{"formula": "InGa6As7", "sg": "R3m", "xc": "HSE", "volume per atom [Å³/atom]": 23.6}
{"formula": "CrRh₆Ru", "sg": "P4/mmm", "xc": "MS-PBEl", "remark": "doubtful", "volume per atom [Å³/atom]": 13.6}
{"formula": "cubic LaCuO₃", "case": "at 4 GPa", "xc": "vdW-DF3-opt2", "volume per atom [Å³/atom]": 11.2, "expt.": "LaCuO3 (P4/mmm) at ambient pressure: volume 11.59 Å³/atom (diffraction)"}
{"formula": "C₁₀H₁₂N₂", "sg": "P2₁/c", "case": "at 1.5 GPa", "xc": "PET-OMat-S+D3(BJ) (machine-learned potential)", "volume per atom [Å³/atom]": 8.1, "expt.": "C10H12N2 (P21/c) at ambient pressure: volume 9.28 Å³/atom (298 K, diffraction)"}